compound	space group	case	theory	volume per atom [Å3/atom]	experiment
FeB-type titanium monoboride	-	under biaxial strain of -2.4% in the (010) plane	r2SCAN	10.2	unstrained TiB (Pnma): volume 10.67 Å³/atom (diffraction)
TaWAs2	Imm2	-	BEEF-vdW	17.1	-